| Crystal | Space group | Case | Functional | Remark | Result | experimental value |
|---|---|---|---|---|---|---|
| Fe2PtPd | P4/mmm | - | EAM (force field) | - | E − E(Pmmm ordering) 19.04 meV atom⁻¹ | - |
| FeTeSe | No. 31 | - | PBEsol | - | average volume per atom 18.1 A^3/atom | - |
| layered Li2MnO3 | C2/m | at 3 GPa | LDA | - | a-axis lattice constant 4.801 Å; lattice parameter b 8.303 Å; unit-cell parameter c 4.862 Å; density ρ 4.245 g/cm3; ⟨dNN⟩ 1.907 Å; min. Mn–1NN distance 1.868 Å | Li2MnO3 (C2/m): a = 4.937, b = 8.532, c = 5.03 Å (diffraction, on the paper's own axes); Li2MnO3 (monoclinic, C2/m) at ambient pressure: density 3.9 g/cm³ |
| ordered NaCl0.6I0.4 | No. 12 | -1% biaxial strain in the (001) plane | PBE | - | strain energy per atom 0.876 meV atom⁻¹; average in-plane stress (tensile positive) -0.374 GPa | - |
| Pb4Al2TaNbO12 | No. 139 | on the lattice of Ba4Al2TaNbO12 | HSE06@PBE | - | calculated minimum direct band gap 2.966 eV | - |
| 27R-SiC | R3m | -1% biaxial strain in the (0001) plane | PET-OMat-S (machine-learned potential) | - | strain energy per atom 3.875 meV atom⁻¹; average in-plane stress (tensile positive) -6.052 GPa | - |
| ferrous sulfide | No. 194 | - | PBE | - | average volume per atom 12.2 A^3/atom | FeS (P-62c): volume 15.10 Å³/atom (diffraction) |
| ordered InP0.5Sb0.5 | No. 115 | +1.2% shear strain between [100] and [001] | PBEsol | - | ⟨dNN⟩ 2.640 Å; min. P–1NN distance 2.594 Å; distance from phosphorus to the furthest atom in its first coordination sphere 2.600 Å | - |
| rock-salt TiN | Fm-3m | - | PBE+rVV10L | - | electronic density of states near the Fermi level (within about 0.2 eV) 0.423 states/eV per atom; Fermi velocity averaged over the Fermi surface 7.036 10⁵ m/s; GH 190.3 GPa; Young's modulus (Voigt–Reuss–Hill average) 467.4 GPa; C11 603.4 GPa; C12 128.7 GPa | shear modulus 173 GPa (Brillouin scattering), Young's modulus 440 GPa, C11 625 GPa (cubic), C12 171 GPa (cubic) |
| ordered Cd0.2Mg0.8O | No. 119 | - | PBEsol | - | lowest zone-center optical phonon frequency (negative if imaginary) 72.91 cm⁻¹; one-third of the trace of the high-frequency dielectric tensor 3.561; mean long-wavelength refractive index 1.887 | - |
| copper(II) oxide | No. 131 | -1.5% biaxial strain in the (001) plane | PBE | - | electronic density of states near the Fermi level (within about 0.2 eV) 0.563 states/eV per atom; Fermi velocity averaged over the Fermi surface 2.953 10⁵ m/s; strain energy per atom 4.319 meV atom⁻¹ | - |
| BaCaTi2O6 | No. 123 | +4.5% biaxial strain in the (110) plane | MACE-MPA-0 (machine-learned potential) | - | average volume per atom 13.2 A^3/atom | - |
| Ag4TeO5 | No. 2 | +2% biaxial strain in the (010) plane | PBEsol | - | distance from silver to the furthest atom in its first coordination sphere 2.511 Å; strain along the (010) plane normal -2.176 % | - |
| Hf2ZrCN2 | No. 5 | -1.2% biaxial strain in the (001) plane | PBE | - | distance from hafnium to the furthest atom in its first coordination sphere 2.309 Å; strain along the (001) plane normal 0.804 % | - |
| Hf2ZrNbO8 | No. 3 | - | PBEsol | - | calculated energy band gap 0.00 eV | - |
| PbCaHf2O6 | P4/mmm | at 3 GPa | PBE | doubtful | harmonic mean of the directional hole effective masses 1.469 m0 | - |